First-principles data

[HSE] InLaZn2Si (#107), cell parameters taken from Mg2LaInSi: theoretical energy band gap = 0.00 eV
[TPSSh] Ga2SiTe (#122), under uniaxial strain of -2% in the [001] direction: theoretical energy band gap = 1.30 eV
[evGW0@r2SCAN] K4H2ClBr (#10): theoretical energy band gap = 6.74 eV
[TASK] ScAs3S6 (#160): theoretical energy band gap = 1.33 eV
[r2SCANh] low-pressure magnesium boron nitride, -0.75% isotropic strain within the (0001) plane: theoretical energy band gap = 2.60 eV
[HSE03+SOC] Zr5HfC3N3 (#156), cell parameters taken from HfNb5C3N3: theoretical energy band gap = 0.00 eV
[GW (G0W0 from r2SCAN)] lanthanum copper oxysulfide (#129): theoretical energy band gap = 2.89 eV; vs experiment: band gap 3.1 eV
[M08-HX] AlGa2InAs4 (#25), +1.6% isotropic strain within the (100) plane: theoretical energy band gap = 3.48 eV